Calculated properties

* (110)-oriented AgCu$_7$ surface (space group P4/mmm, no. 123), 9.2 Å film: DFT (LDA) calculated band gap 0.0 eV
* CsK$_3$Ac$_4$Cl$_{16}$ (space group R-3m, no. 166): DFT (r2SCAN) calculated band gap 4.3 eV
* Pt$_3$AgGa$_2$ (space group P4/mmm, no. 123): DFT (PBEsol) calculated band gap 0.0 eV
* MgZrIrIn (space group F-43m, no. 216): TPSS calculated band gap 0.7 eV
* LaIrAs2 (space group R-3m): hybrid DFT (HSE06) calculated band gap 0.0 eV
* CoNi$_3$Cu$_2$, (0001)-oriented film, about 12 Å thick: hybrid DFT (HSE06) calculated band gap 0.0 eV
* (101)-oriented CoGe$_2$ surface (space group I4/mcm, no. 140), 7.5 Å film: HSEsol calculated band gap 0.0 eV; vs expt.: bulk CoGe2 (phase not stated): band gap = 0 eV (metallic, no gap)
* MgGeO$_3$ (space group P2$_1$/m, no. 11): rev-vdW-DF2 calculated band gap 3.0 eV; vs expt.: MgGeO3 (Pbca): optical gap = 5.68 eV (polycrystal, 295 K, diffuse reflectance)
* GaAl$_4$As$_4$Sb (space group C2, no. 5): DFT (PBEsol) calculated band gap 0.9 eV
* NiRu2Si2 (space group Pmma): DFT (PBEsol) calculated band gap 0.0 eV
* Ga$_2$Al$_2$BAs$_5$ (space group R3m, no. 160): hybrid DFT (HSE06) calculated band gap 0.8 eV
* (11-20)-oriented ZrPtGe surface (space group P6$_3$mc, no. 186), 4.3 Å film: DFT (r2SCAN) calculated band gap 0.0 eV
* (110)-oriented RuPdAs surface (space group F-43m, no. 216), 6.1 Å film: HSEsol+SOC calculated band gap 0.0 eV
* (100)-oriented Sc$_5$SiSe$_4$ surface (space group I4/m, no. 87), 12.8 Å film: DFT (PBEsol) calculated band gap 0.0 eV
* (010)-oriented Bi$_2$S$_2$Se surface (space group Immm, no. 71), 11.1 Å film: N12-SX calculated band gap 1.7 eV
* (100)-oriented ordered Ga$_{0.2}$Al$_{0.8}$N surface (space group I-4, no. 82), 13.9 Å film: LAK calculated band gap 1.3 eV
* Na$_2$H$_6$PtO$_6$ (space group P-3, no. 147), two-dimensional (2D) nanosheet, 2 layers: HSE06+D3 calculated band gap 4.8 eV
* K$_4$Si$_2$AsP$_3$ (space group Cm, no. 8): DD-RSH-CAM calculated band gap 2.2 eV
* (001)-oriented Ga$_4$SiO$_8$ surface (space group C2/m, no. 12), 7.5 Å film: HISS calculated band gap 3.7 eV
* (110)-oriented Zr$_2$AuAg surface (space group P4/mmm, no. 123), 8.6 Å film: r2SCAN+SOC calculated band gap 0.0 eV
* (10-10)-oriented RhCu$_5$ surface (space group R32, no. 155), 6.4 Å film: HSE12 calculated band gap 0.0 eV
* MgHg$_4$Se$_2$S$_2$Te (space group C2, no. 5): PBE0 calculated band gap 0.8 eV
* Sc$_5$Al$_3$ (space group P4/mmm, no. 123): hybrid DFT (HSE06) calculated band gap 0.0 eV
* PdTl$_2$Cl$_6$ (space group Fm-3m, no. 225): hybrid DFT (HSE06) (remark: doubtful: two programs disagree under PBEsol) calculated band gap 2.3 eV
* Y6Sb5Se (space group C2/m), (010) surface, 19.2 Å film: HSE03 calculated band gap 0.0 eV
* Ga$_4$Al$_6$P$_2$Sb$_3$As$_5$ (space group C2, no. 5): HSE03 calculated band gap 1.5 eV
* Mg$_2$Ge$_2$SbAs$_3$ (space group C2, no. 5): mBEEF calculated band gap 1.0 eV
* (100)-oriented MgMo$_2$Si$_2$ surface (space group P4/mbm, no. 127), 9.9 Å film: hybrid DFT (HSE06) calculated band gap 0.0 eV
* 1T-SnSe$_2$ (space group P-3m1, no. 164): HLE17 calculated band gap 0.9 eV; vs expt.: band gap = 1.0 eV (1T layered hexagonal (trigonal), optical absorption)
* BaSr$_3$Se$_3$Te (space group Pmmm, no. 47): hybrid DFT (HSE06) calculated band gap 2.7 eV
* Nb$_2$Sn$_3$S$_7$Se$_3$ (space group Cm, no. 8): SG4 calculated band gap 0.0 eV
* Ga5PAs2Sb2 (space group Cm), (010) surface, 6.1 Å film: PBEsol+D3(BJ) calculated band gap 0.2 eV